DFT results

We ran PBEsol on D019 Fe₃Ge (P6₃/mmc) and found that its density of states within about 0.4 eV of the Fermi level is 0.869 states/eV per atom, its spin polarisation near the Fermi level is -22.19 % and its largest spin moment on one atom is 2.094 μB. Experiment gives it an ordered moment of 2 μB (hexagonal kagome, Mn3Sn type, for Fe).
We ran BEEF-vdW on a bismuth dopant on a germanium site (site 3 of 6) in CGe₃Si₃Sn (Pm) (1 out of 12) and found that its density of states within about 0.4 eV of the Fermi level is 0.106 states/eV per atom.
We ran r2SCAN on a bismuth dopant on a tellurium site (next to 2 Cu and 2 Zr) in Cu₂Te₃Zr (C2/m) (1 out of 12) and found that its lattice constant a is 20.57 Å, its lattice constant b is 4.054 Å, its lattice constant c is 7.369 Å, its mean distance from the doped site to its 4 nearest neighbours is 2.824 Å and its change in volume per atom is -0.608 %.
When the (110) BaCd surface (Pm3̄m) (thickness t = 8.8 Å) is calculated with PET-MAD-S 1.6 (machine-learned potential), the surface energy is 0.4 J/m².
When a neutral Sc vacancy (site 2 of 3) in Sc5ZrSb6 (C2/m) (48-atom cell) is calculated with PBEsol, the density of states within about 0.4 eV of the Fermi level is 0.286 states/eV per atom.
We ran HSE06 on the (001) Au₂CuTe₄ surface (C2/m) (thickness t = 12.1 Å) and found that its work function is 4.8 eV.
When As₂F₁₂Mn (P1̄) is calculated with PBEsol+DMFT, the largest lasting moment of a d shell in the paramagnet is 4.916 μB and the largest instantaneous moment of a d shell is 4.925 μB.
When neutral hydrogen in an interstitial position in CCoN₂ (P6₃/mmc) (supercell of 32 atoms) is calculated with HSE06 (remark: doubtful), the net spin moment of the cell is 7 μB and the largest spin moment on one atom is 2.559 μB.
We ran HSE12s on neutral interstitial oxygen in ordered In₀.₅Al₀.₅O (R3̄m) (supercell of 28 atoms) and found that its computed widest gap near the Fermi level is 1.428 eV and its computed gap between filled and empty levels is 1.428 eV.
We ran r2SCAN on MnO₆Sr₂Zr (Fm3̄m) (remark: not the ground state) and found that its bulk modulus is 181 GPa.
We ran r2SCAN+D3(BJ) on Cd₂OTe (I4̄2d) and found that its density of states within about 0.4 eV of the Fermi level is 0.165 states/eV per atom.
We ran PBEsol on AlNZr₃ (Cmcm) and found that its volume is 17 Å³ per atom.
When neutral oxygen in an interstitial position in AuNaSe₂ (P2₁/c) (supercell of 32 atoms) is calculated with HSE06, the computed widest gap near the Fermi level is 1.550 eV and the computed gap between filled and empty levels is 1.550 eV.
When a germanium dopant on a carbon site (site 1 of 2) in C₃InTa₄ (P6₃/mmc) (5.56% Ge substitution) is calculated with PBEsol, the density of states within about 0.4 eV of the Fermi level is 0.285 states/eV per atom.
We ran r2SCAN on C substituting for N (5-fold site) in Mg3N2 (P63/mmc) (1 in 28) and found that its net spin moment of the cell is 1 μB and its largest spin moment on one atom is 0.510 μB.
When a neutral Pt vacancy (4-fold site) in Ca2Pt3PdAl4 (P-4m2) (40-atom cell) is calculated with r2SCAN, the density of states within about 0.4 eV of the Fermi level is 0.437 states/eV per atom.
When an indium dopant on a germanium site (site 3 of 10) in CGe₁₀Si₅ (Pm) (1 out of 20) is calculated with r2SCAN+SOC (remark: doubtful: it includes the strain energy of another functional's geometry), the substitution energy is 0.7 eV.
When a neutral aluminum-on-gallium antisite (site 2 of 3) in Al₃Ga₃InSb₇ (Imm2) (28-atom supercell, referenced to the pure elements) is calculated with PBEsol, the defect formation energy is 0.0 eV.
We ran r2SCAN on FeGa (R3̄m) and found that its lattice constant a is 12.46 Å and its lattice constant c is 7.699 Å. Experimentally, it has a = 12.437, c = 7.764 Å (diffraction).
When Sc4SbTeS2 (P2/m) is calculated with HSE06, the computed band gap is 0.0 eV.
We ran SevenNet-l3i5 (machine-learned potential) on IrO₇Y₃ (C222₁) (remark: not the ground state) and found that its bulk modulus is 141 GPa.
When a neutral Se vacancy (next to 5 Ca and 1 Sc) in CaScSe2 (P4/nmm) (32-atom cell, from the pure elements) is calculated with r2SCAN+SOC (remark: doubtful: it includes the strain energy of another functional's geometry), the defect formation energy is 4.7 eV.
When a neutral selenium-on-sulfur antisite in ordered GaSe₀.₇₅S₀.₂₅ (Pmn2₁) (32-atom supercell, referenced to the pure elements) is calculated with HSE06+D3(BJ) (remark: doubtful: it includes the strain energy of another functional's geometry), the defect formation energy is 0.2 eV.
When tetragonal Al₃Zr is calculated with PET-OMat-S (machine-learned potential), the energy of formation is -0.5 eV per atom. Experiment gives it a formation enthalpy of -206 kJ/mol, or -0.535 eV per atom (at 298 K, by solution calorimetry).
When B₈CrW (Pmmm) is calculated with r2SCAN, the volume is 8 Å³ per atom.
We ran WC on H substituting for O (site 2 of 3) in Ba2WO3F4 (Cc) (1 in 12) and found that its net spin moment of the cell is 1 μB and its largest spin moment on one atom is 0.662 μB.
When a lithium dopant on a zinc site in ordered Hg₀.₇₅Zn₀.₂₅S₀.₂₅Te₀.₇₅ (R3m) (1 out of 4) is calculated with HSE06 (remark: doubtful: it includes the strain energy of another functional's geometry), the substitution energy is 0.0 eV.
We ran BEEF-vdW on a neutral Cu interstitial in BaRuPtO6 (P312) (27-atom cell, from the pure elements) (remark: doubtful: it includes the strain energy of another functional's geometry) and found that its defect formation energy is 0.4 eV.
When ordered Cd₀.₂₅Mg₀.₅Hg₀.₂₅S₀.₇₅Se₀.₂₅ (Amm2) is calculated with HSE06, the computed band gap is 2.1 eV.
When a (001) film of MnNi₂ (approx. thickness: 11 Å, orientation: {100} (parent cubic basis), substitution: Pd for outermost Mn) is calculated with HSE06, the density of states within about 0.2 eV of the Fermi level is 0.220 states/eV per atom, the spin polarisation near the Fermi level is -23.47 % and the largest spin moment on one atom is 3.878 μB.
We ran r2SCAN on Fe3In4 (C2/m) and found that its volume is 18 Å³ per atom.
We ran LDA on AsO₈PSc₂ (Amm2) and found that its volume is 12 Å³ per atom.